Calculated properties

HSE06 hybrid DFT run on LiMnO2 (P-1) finished: calculated bandgap = 3.63 eV
r2SCAN meta-GGA run on KS3Ta (R3m), pressure: 8 GPa finished: calculated bandgap = 0.24 eV
DFT-LDA run on InO6Pb2Ta (P4/mmm) finished: calculated bandgap = 1.31 eV
DFT (PBE) run on GeO8Ti3 (Cmmm), biaxial ε_∥ = -2.4%, (010) plane finished: calculated bandgap = 1.60 eV
RPBE run on AlBe3Bi2P (P-6m2) finished: calculated bandgap = 0.00 eV
DFT (PBEsol) run on tetragonal perovskite NO2SrTa finished: calculated bandgap = 0.82 eV; vs lab value: band gap 2.2 eV (perovskite)
HSE06 hybrid DFT run on InAlAsSb (Pmm2) finished: calculated bandgap = 0.90 eV
PBE+U run on MnSiN2 (Pna21), +4.5% shear strain between [100] and [001] finished: calculated bandgap = 2.84 eV; vs lab value: unstrained MnSiN2 (Pna21): band gap 3.5 eV (powder, diffuse reflectance)
WC run on AgCo2Cu2 (C2/m), +2% [001] uniaxial strain finished: calculated bandgap = 0.00 eV
GW (G0W0@PBE) run on Ca2HN (P-3m1) finished: calculated bandgap = 2.60 eV
DFT-LDA run on AsCd6Sb3 (R-3m) finished: calculated bandgap = 0.00 eV
PBEsol+D3 run on w-BN (P63mc) finished: calculated bandgap = 5.25 eV; vs lab value: BN (phase not stated): band gap 5.9 eV (298 K)
PW91 run on CMg2Na2S (P4mm), ε_biax = +1.5% in the (001) plane, all other strains zero finished: calculated bandgap = 0.57 eV
r2SCAN meta-GGA run on NaBa2Ta3O10 (P4/mmm) finished: calculated bandgap = 2.58 eV
DFT (PBE) run on hcp Sc finished: calculated bandgap = 0.00 eV; vs lab value: band gap 0 eV (a metal, no gap)
PBEsol0 run on Pb3ZnSSe3 (R3m) finished: calculated bandgap = 2.15 eV
HSE06@PBE run on BiSb5Se9, sheet finished: calculated bandgap = 1.02 eV
DFT (PBE) run on beta-NaFeO2-type GeN2Zn, biaxial ε_∥ = -1%, (100) plane finished: calculated bandgap = 1.76 eV; vs lab value: GeN2Zn (Pna21): band gap 3.4 eV (vapor-liquid-solid grown, photoluminescence)
DFT (PBE) run on ReMoO6 (P4/nmm), -4.5% biaxial strain in the (001) plane finished: calculated bandgap = 0.00 eV
rev-vdW-DF2 run on AgHf2 (I4/mmm), pressure: 1.5 GPa finished: calculated bandgap = 0.00 eV
r2SCAN meta-GGA run on Ag2S4SnZn (I-42m) finished: calculated bandgap = 0.67 eV
HSE03 run on GeHfO4 (Cmmm) finished: calculated bandgap = 2.91 eV
GW (G0W0@PBE) run on 1T-SnSe2 (P-3m1) finished: calculated bandgap = 0.85 eV; vs lab value: band gap 1.03 eV (n-type)
optB88-vdW run on Ge3S4Sn (Pm), +1% [100] uniaxial strain finished: calculated bandgap = 0.37 eV; vs lab value: Ge0.75Sn0.25S (Pnma): band gap 1.4 eV (nanostructure, diffuse reflectance)